Simulation summary

| formula | symmetry | system | method | remark | result | expt. |
|---|---|---|---|---|---|---|
| C4H12Cl2CuN20 | P4nc, #104 | - | HSE06+D3(BJ) | - | volume 10.1 Å³/atom | volume = 10.27 Å³/atom (294 K, diffraction) |
| η-trimanganese dinitride | - | spins alternating (100) planes | hybrid DFT (HSE06) | - | calculated band gap 0.00 eV | - |
| CrPtPdNi | P2/m, #10 | +0.8% biaxial strain in the (010) plane | DFT (PBEsol) | - | calculated band gap 0.00 eV | - |
| Ca6In2O | Fm-3m, #225 | - | SevenNet-0 (machine-learned potential) | - | longitudinal speed of sound in a polycrystal 4.037 km/s; transverse speed of sound in a polycrystal 2.165 km/s; elastic Debye temperature 235.7 K | - |
| D03 Fe3Ge | - | spins ferromagnetic | DFT (PBEsol) | - | volume 11.3 Å³/atom | Fe3Ge (P63/mmc): volume = 12.21 Å³/atom (diffraction) |
| W2MoSe2Te4 | P3m1, #156 | - | rev-vdW-DF2 | - | energy of formation -0.23 eV/atom | - |
| AuGeBi | P3m1, #156 | - | DFT (PBEsol) | - | energy of formation 0.05 eV/atom | - |
| copper(II) hexafluorozirconate (CuZrF6) | I4/m, #87 | - | rev-vdW-DF2 | - | volume 15.7 Å³/atom | - |
| tricobalt nitride (Co3N) | P6_322, #182 | +0.8% biaxial strain in the (10-10) plane | DFT (r2SCAN) | doubtful | volume 9.6 Å³/atom | - |
| Sr2SI2 | R-3m, #166 | - | LDA (VWN) | - | mean electron mass 0.79 m_e | - |
| WPd3 | Pm-3m, #221 | - | DFT (r2SCAN) | - | density of states within about 0.4 eV of the Fermi level 1.355 states/eV per atom | - |
| Ru2TiNiAl4 | P4mm, #99 | - | HSEsol | - | volume 13.3 Å³/atom | - |
| ZrTaSn2Te8 | P2/m, #10 | - | r2SCAN+D3(BJ) | - | volume 31.6 Å³/atom | - |
| C10H24As2O4 | C2/m | - | rVV10 | doubtful | hole mass (harmonic mean over directions) 1.636 m_e | - |
| C20H12I2N4O4 | Cc | - | mTASK | - | calculated band gap 1.66 eV | - |
| In4AlP3Sb2 | I-4m2, #119 | - | DFT (PBEsol) | doubtful: the gap is so narrow that the bands may be inverted | hole mass (harmonic mean over directions) 0.064 m_e | - |
| Cu6Sn | R-3m | - | LDA (VWN) | - | density of states within about 0.2 eV of the Fermi level 0.291 states/eV per atom | - |
| HfTaCN | P3m1, #156 | - | DFT (PBEsol) | - | density of states within about 0.2 eV of the Fermi level 0.468 states/eV per atom | - |
| Nb2MoRu4Ag | P4/mmm | -2% biaxial strain in the (001) plane | MACE-MPA-0 (machine-learned potential) | doubtful: it relaxed to a cell whose proportions differ from the given one's by over 8% | volume 15.5 Å³/atom | - |
| krypton (Kr) | Fm-3m, #225 | at 4 GPa | CHGNet 0.3.0+D3(BJ) (machine-learned potential) | - | volume 28.4 Å³/atom | - |
| indium gallium zinc oxide (InGaZnO4) | R3m, #160 | - | RPA@r2SCAN | - | energy of formation -1.94 eV/atom | - |
| MgSc4Co5 | P4/mmm | - | MACE-MPA-0 (machine-learned potential) | - | shear modulus (Hill average) 52.51 GPa; Young's modulus (Hill average) 136.1 GPa; elastic constant C11 204.4 GPa; elastic constant C12 72.68 GPa; elastic constant C13 68.22 GPa; elastic constant C33 175.2 GPa | - |
| SrCu4Ge3 | P4/mmm, #123 | - | DFT (r2SCAN) | - | energy of formation -0.19 eV/atom | - |
| SrGaSiH | P3m1, #156 | - | SOGGA | - | calculated smallest direct gap 1.116 eV | - |
| Mo2AsN | Pmm2, #25 | - | MACE-MPA-0 (machine-learned potential) | - | lowest optical phonon at the zone centre (negative if imaginary) 39.30 cm⁻¹ | - |
| V4CrMn | P4/mmm, #123 | - | DFT-LDA | - | volume 11.8 Å³/atom | - |
| Pb3SnMgTe5 | R3m | -3% uniaxial strain along [11-20], other dimensions held | PET-OMAD-S (machine-learned potential) | - | energy relative to the unstrained cell 6.154 meV/atom; uniaxial stress, positive in tension -2.172 GPa | - |
| LiMnPO5 | P-1 | - | HLE16 | - | largest spin moment on one atom 3.275 μB | - |
| InAl3P4 | Fmmm, #69 | on the lattice of InAl3As4 | hybrid DFT (HSE06) | - | density of states within about 0.2 eV of the Fermi level 0.383 states/eV per atom | - |
| Mn4Ru3Al | Immm, #71 | - | DFT (PBEsol) | - | calculated band gap 0.00 eV | - |
| Sn4C3O | R-3m, #166 | - | MACE-MPA-0 (machine-learned potential) | - | lowest optical phonon at the zone centre (negative if imaginary) -137.5 cm⁻¹ | - |
| Pt5S8Se2 | P-3m1, #164 | at 2 GPa | HSE06+D3 | - | calculated band gap 0.48 eV | - |